Simulation summary

Hf7Al16PO39N in P1 was studied in r2SCAN0, where its net moment equals 0.0 μB per atom.
Within r2SCAN+rVV10, B2 GaRu in Pm-3m is found to have a net moment of 0.0 μB per atom.
RhBi2 in P31m was studied in DFT (PBEsol), where its volume equals 25 Å³ per atom. Measurements on RhBi2 (P21/c) find a volume of 24.14 Å³/atom (diffraction).
Hg2MgO2 in R-3m was studied in HSE06 hybrid DFT, where its theoretical least direct gap equals 1.59 eV and its theoretical band gap with spin-orbit coupling equals 1.07 eV.
Within r2SCAN, with HSE06's ε∞, Gd2MgHfO6 in Ibca is found to have a static permittivity of 16.
MoMgLa2O6 in P21/c was studied in r2SCAN+U, where its bulk modulus equals 155 GPa.
Within r2SCAN meta-GGA, Ti8C4H in R-3m is found to have a density of 4.47 g/cm³, a cohesive energy of 6.16 eV/atom and a states at Fermi level of 0.38 per eV per atom.
Sn6HgAs2 in Fd-3m was studied in r2SCAN meta-GGA, where its volume equals 34 Å³ per atom.
Zr5CN4(01-18) in R-3m was studied in DFT (PBEsol), where its work function equals 3.6 eV.
Within G0W0 with spin-orbit coupling, Ga6SbIO14F2 in Imm2 is found to have a theoretical band gap of 2.6 eV.
Within r2SCAN+U, Sc2CoO4 in Fd-3m is found to have a largest atomic moment of 2.56 μB, a magnetisation of 0.00 T and a lead of parallel spins over the best other order of -3 meV per magnetic atom.
Within r2SCAN+U, SrMn4(PO4)6 in R-3 is found to have a bulk modulus of 77 GPa.